- monoclinic diantimony pentoxide (Sb$_{2}$O$_{5}$) in C2/c: BLYP a-axis lattice constant 13.054 Å, b-axis lattice constant 4.970 Å, c 5.571 Å, angle between the a and c axes 103.33 ° [observed: a = 12.65, b = 4.78, c = 5.42 Å (powder, X-ray diffraction, on the paper's own axes)]
- Gd5Si3 in P63/mcm: revPBE a-axis lattice constant 8.646 Å, c 6.445 Å [observed: a = 8.51 Å]
- lacunar spinel V$_{4}$GaSe$_{8}$ in F$\bar{4}$3m: SCAN a-axis lattice constant 10.177 Å [observed: a = 10.141 Å (cubic lacunar spinel, powder, 300 K, x-ray diffraction)]
- orthorhombic NiCeC$_{2}$ in Amm2: B3LYP a-axis lattice constant 3.950 Å, b-axis lattice constant 4.568 Å, c 6.212 Å [observed: a = 3.876, b = 4.548, c = 6.161 Å (orthorhombic NiCeC2 type, 300 K, neutron powder diffraction, on the paper's own axes)]
- monoclinic NbS$_{2}$Cl$_{2}$ in C2/m: vdW-DF3-opt2 a-axis lattice constant 6.226 Å, b-axis lattice constant 11.101 Å, c 6.597 Å, angle between the a and c axes 110.76 ° [observed: a = 6.278, b = 11.091, c = 6.693 Å (crystal structure determination, on the paper's own axes)]
- orthorhombic Y-123 (Ba$_{2}$YCu$_{3}$O$_{7}$) in Pmmm: rVV10 a-axis lattice constant 3.841 Å, b-axis lattice constant 3.948 Å, c 11.782 Å [observed: a = 3.813, b = 3.88, c = 11.633 Å (diffraction, on the paper's own axes)]
- Heusler GaMnRu$_{2}$ in Fm$\bar{3}$m: r2SCANh a-axis lattice constant 5.962 Å [observed: a = 5.992 Å (L21, 298 K)]
- γ-tungsten oxide (W$_{18}$O$_{49}$): r2SCAN0 a-axis lattice constant 13.967 Å, b-axis lattice constant 3.755 Å, c 17.614 Å, angle between the a and c axes 110.63 ° [observed: a = 18.318, b = 3.783, c = 14.028 Å (diffraction structure refinement, on the paper's own axes)]
- lawrencite (iron(II) chloride): GGA-PBE a-axis lattice constant 3.532 Å, c 20.552 Å [observed: a = 3.603, c = 17.536 Å (diffraction)]
- K2Hg(CN)4 in Fd-3m: GGA-PBE a-axis lattice constant 13.010 Å [observed: a = 12.76 Å (spinel)]
- sodalite-type WAl$_{6}$Ca$_{4}$O$_{16}$ in I$\bar{4}$3m: PBE0 a-axis lattice constant 9.374 Å [observed: a = 9.29 Å (diffraction)]
- CuCd(SeO3)2 in P21/c: MS2 a-axis lattice constant 7.486 Å, b-axis lattice constant 10.598 Å, c 7.272 Å, angle between the a and c axes 93.87 °